DFT results

FeCo₃ (P4/mmm) (fixed FeRu₃ cell) was studied in HSE06, where its computed band-gap energy equals 0.0 eV. Within DD-RSH-CAM, CsZnBiBr₆ (P-31c) is found to have a computed band-gap energy of 5.4 eV. Within r²SCAN, triclinic copper tungstate (P-1) ((001)-plane biaxial strain: +1.2%) is found to have a computed band-gap energy of 0.0 eV. As measured, unstrained CuWO4 (triclinic, wolframite-related, P-1) has a band gap of 2.3 eV (300 K, optical absorption). Within HSE06, In₂Ge₃S₃Te₃ (R3m) is found to have a computed band-gap energy of 0.0 eV. FeNi₅ (Cmmm) (ε = +4.5% along [001], all other strain components zero) was studied in r²SCAN, where its computed band-gap energy equals 0.0 eV. Co₄P₄Se₃S (R3) ((11-20)-plane biaxial strain: +3%) was studied in HSE06, where its computed band-gap energy equals 1.4 eV. Ta₅BSn₃ (P6₃/mcm) (fixed Zr₅BSn₃ cell) was studied in PBEsol, where its computed band-gap energy equals 0.0 eV. Pb₄GeSi₇ (P3m1) was studied in TASK, where its computed band-gap energy equals 0.0 eV. Na₂GeBr₃Cl₂I (Cm) was studied in HSE06, where its computed band-gap energy equals 2.0 eV. Within r²SCAN, La₄IrRh₃Au₂ (Cm) (ε = +2.25% along [100], all other strain components zero) is found to have a computed band-gap energy of 0.0 eV. Within r²SCAN, TaW₅Ti (Fmm2) is found to have a computed band-gap energy of 0.0 eV. Within r²SCAN, NbRhCu₂Ni₂ (Imm2) is found to have a computed band-gap energy of 0.0 eV. SrZn5Se6 (C2/m) was studied in HSE12, where its computed band-gap energy equals 2.0 eV. Cd₂TaN₃ (C2/m) was studied in HSE06, where its computed band-gap energy equals 2.2 eV. HfSi₅N₈ (I-4) was studied in GW (G₀W₀@HSE06), where its computed band-gap energy equals 5.2 eV. Within HSE06, AlBP₂ (R3m) (fixed AlBAs₂ cell) is found to have a computed band-gap energy of 1.9 eV. Within r²SCAN+D3(BJ), NaCuC2 (P4/mmm) is found to have a computed band-gap energy of 1.0 eV. C₉H₅N (P-1) (external pressure of 1.5 GPa) was studied in RS-DDH, where its computed band-gap energy equals 4.9 eV. MgSc₂SnO₆ (R3) was studied in DD-RSH-CAM, where its computed band-gap energy equals 6.7 eV. YBiO₂Se (Cmcm) ((100)-plane biaxial strain: +1.2%) was studied in HSE06, where its computed band-gap energy equals 2.2 eV. stannite Cu₂HgGeS₄ (I-42m) ((110)-plane biaxial strain: -1%) was studied in LDA, where its computed band-gap energy equals 0.2 eV. When unstrained Cu2HgGeS4 (high-temperature orthorhombic, Pmn21) is measured, the band gap is 1.6 eV. C₂₃H₁₁F₅O₂S₂ (P-1) (external pressure of 1.5 GPa) was studied in sX-LDA, where its computed band-gap energy equals 1.7 eV. Ta₃Nb₃Pt₂ (Pmm2) was studied in HSE06, where its computed band-gap energy equals 0.0 eV. Within HSE06, Ti7Te (Fm-3m) is found to have a computed band-gap energy of 0.0 eV.